Simulation summary

Within PET-MAD-S 1.6 (machine-learned potential), D022 TaPd3 in I4/mmm is found to have a V/N of 15.2 Å^3/atom. When it is measured, the volume is 15.01 Å³/atom (diffraction).
Within LAK, tetragonal ScTiCu$_{4}$ZnAl in No. 123 is found to have an electronic density of states near the Fermi level (within about 0.2 eV) of 0.349 states/eV per atom.